First-principles data

According to SevenNet-l3i5 (machine-learned potential), MnV5Cr2 (I4/mmm) has a V/N of 12.4 Å³ per atom.
According to r2SCAN+D3(BJ), Ta2WMoSe8 (P-6m2) has a V/N of 21.3 Å³ per atom.
According to HISS, RuAu4Cu3 (Pmmm, No. 47) has a V/N of 15.0 Å³ per atom.
According to r²SCAN, Cd5ZnS3Te3 (Cm, No. 8) has a V/N of 28.8 Å³ per atom.
At the GGA-PBEsol level, scheelite-type YVO4 shows a V/N of 11.6 Å³ per atom. Experimentally, YVO4 (I41/amd) has a volume of 13.28 Å³/atom (diffraction).
At the r2SCAN+D3(BJ) level, As4SeO7 (P-1) shows a V/N of 16.9 Å³ per atom.
At the MACE-MPA-0 (machine-learned potential) level, U2N2Te (P-3m1, No. 164) shows a V/N of 19.1 Å³ per atom. When U2N2Te (I4/mmm) is measured, the volume is 19.73 Å³/atom (diffraction).
At the GGA-PBEsol level, Y2C3N6 (C2/m, No. 12) (-1% axial strain in the [010] direction) shows a V/N of 12.4 Å³ per atom.
According to GGA-PBEsol, InSiO3 (P-31m) (-1% uniaxial strain along [1-100]) has a V/N of 13.5 Å³ per atom.
At the CHGNet 0.3.0 (machine-learned potential) level, Sn2GeTe3 (C2/c) shows a V/N of 31.3 Å³ per atom.
According to r2SCAN+SOC, Rh7In (Fm-3m) has a V/N of 14.3 Å³ per atom.
According to rVV10, CSe2 (Pnma, No. 62) has a V/N of 28.1 Å³ per atom.
According to PET-OMat-S+D3(BJ) (machine-learned potential), C8H10 (P2_1/c, No. 14) has a V/N of 8.6 Å³ per atom. As measured, it has a volume of 9.18 Å³/atom (160 K, diffraction).
At the r²SCAN level, VSiC2 (P3m1, No. 156) (+0.5% axial strain in the [11-20] direction) shows a V/N of 10.9 Å³ per atom.
At the PET-OMAD-S (machine-learned potential) level, Zr5NbC5 (C2/m, No. 12) (+0.75% axial strain in the [001] direction) shows a V/N of 13.5 Å³ per atom.
At the PET-OMat-S (machine-learned potential) level, Cu3Ge (Pm-3m) (at 9 GPa) shows a V/N of 12.0 Å³ per atom.
According to GGA-PBEsol, SnAu (R-3m, No. 166) has a V/N of 22.3 Å³ per atom. Measurements on SnAu (P63/mmc) find a volume of 22.35 Å³/atom (diffraction).
According to r2SCAN+D3(BJ), TaS2 (Pa-3, No. 205) has a V/N of 18.3 Å³ per atom. Experimentally, TaS2 (Fmm2) has a volume of 35.06 Å³/atom (diffraction).
According to CHGNet 0.3.0 (machine-learned potential), Mn2Ru5RhGa4 (Cm, No. 8) ((010)-plane biaxial strain: +1%) (remark: not the ground state) has a V/N of 13.8 Å³ per atom.
At the rVV10 level, C7H7ClO4 (P-1) (+3% biaxial strain in the (010) plane) shows a V/N of 10.4 Å³ per atom. Experiment gives unstrained C7H7ClO4 (P-1) a volume of 10.36 Å³/atom (120 K, diffraction).
According to PET-OMat-S (machine-learned potential), GdRhGa (C2/m, No. 12) has a V/N of 20.8 Å³ per atom.
According to GGA-PBEsol, LaPbHfAs3 (P2_1/m, No. 11) has a V/N of 23.8 Å³ per atom.
At the PET-MAD-S 1.6 (machine-learned potential) level, SrAuBi (P4/nmm, No. 129) shows a V/N of 30.2 Å³ per atom. Experimentally, SrAuBi (P63/mmc) has a volume of 28.80 Å³/atom (diffraction).
According to GGA-PBEsol, Fe4Pt (I4/m, No. 87) (FM configuration) has a V/N of 12.1 Å³ per atom.
According to r²SCAN, NbTa8 (I4/mmm, No. 139) has a V/N of 18.1 Å³ per atom.
According to rev-vdW-DF2, ScSe3 (Cmcm) has a V/N of 21.2 Å³ per atom.
At the r2SCAN+D3(BJ)-ATM level, C20H12N4S4 (C2/c, No. 15) shows a V/N of 11.0 Å³ per atom. In the lab, it shows a volume of 11.37 Å³/atom (293 K, diffraction).
At the GGA-PBEsol level, TiPtGe2 (Pmc21) (+1.5% uniaxial strain along [010]) shows a V/N of 16.3 Å³ per atom.
At the GGA-PBEsol level, In5P2N2Sb (C2, No. 5) shows a V/N of 22.1 Å³ per atom.
At the SevenNet-0 (machine-learned potential) level, Sc6AlGaO (P42/mmc) shows a V/N of 18.5 Å³ per atom.
At the r²SCAN level, Nb3MoN4 (P-6m2) (+0.5% biaxial strain in the (0001) plane) shows a V/N of 10.6 Å³ per atom.
According to r2SCAN+D3(BJ), C6F8O4 (P-1, No. 2) (P = 3 GPa) has a V/N of 10.2 Å³ per atom.